KCu2F6 (Ima2) was studied in r2SCAN+rVV10, where its DOS at E_F equals 0.12 per eV per atom.

Sr2Co(BO3)2 (C2/m) was studied in r2SCAN+U, where its cell volume per atom equals 11 Å³ per atom.

TcOCl₂·2H₂O (C2/m) was studied in r2SCAN+rVV10, where its heat of formation equals -1.1 eV/atom.

NbNaO₂ (P6₃/mmc) was studied in HSE06, where its computed direct band gap equals 2.45 eV, its calculated density equals 5.68 g/cm3 and its energy relative to the most stable decomposition products equals -95 meV atom⁻¹.

Within r2SCAN+rVV10, InTlRb₂Se₄ (I4̄2m) is found to have a calculated density of 5.54 g/cm3, an energy relative to the most stable decomposition products of 2 meV atom⁻¹ and a cohesion energy of 3.15 eV/atom.

Within r2SCAN+D3, YOBr (Pmmn) is found to have a calculated density of 4.30 g/cm3 and an energy relative to the most stable decomposition products of 80 meV atom⁻¹.

Within HSEsol, Fr2HfCl6 (Fm-3m) is found to have a computed direct band gap of 5.59 eV, a calculated density of 4.69 g/cm3 and an energy relative to the most stable decomposition products of -67 meV atom⁻¹.

When NaSbTe2 (cubic, Fm-3m) is measured, the density is 5.24 g/cm³ (calculated from lattice parameters; quenched, metastable). NaSbTe2 (Cc) was studied in r2SCAN, where its calculated density equals 4.86 g/cm3, its energy relative to the most stable decomposition products equals 12 meV atom⁻¹ and its cohesion energy equals 2.57 eV/atom.

Experimentally, Li2CrO4 (R-3) has a formation enthalpy of -331.9 kcal/mol (298 K). Within r2SCAN, Li₂CrO₄ (dilithium chromate) (Pmn2₁) is found to have a heat of formation of -2.1 eV/atom.

In experiments on Fe3O4 (Fd-3m), the volume is 10.58 Å³/atom (diffraction). Within r2SCAN, Fe₃O₄ (ferrosoferric oxide) (Cmmm) is found to have a cell volume per atom of 11 Å³ per atom.

Within r2SCAN+rVV10, GdOI (P4/nmm) is found to have a heat of formation of -3.0 eV/atom.

Within r2SCAN, Ca₃FeS₄O₁₆ (Pmm2) (remark: the magnetic order is undecided) is found to have a magnetic moment per atom of 0.2 μB per atom.

Within r2SCAN, Na₃SbS₄ (sodium tetrathioantimonate) (I4̄2m) is found to have a heat of formation of -0.9 eV/atom.

Within r2SCAN+U, LiFePdF6 (P312) is found to have a magnetic moment per atom of 0.0 μB per atom.

Ta₂MgS₄ (Pnnm) was studied in r2SCAN, where its incompressibility equals 91 GPa.

Fe₃O₂F₅ (Cmmm) was studied in r2SCAN+U, where its heat of formation equals -2.2 eV/atom.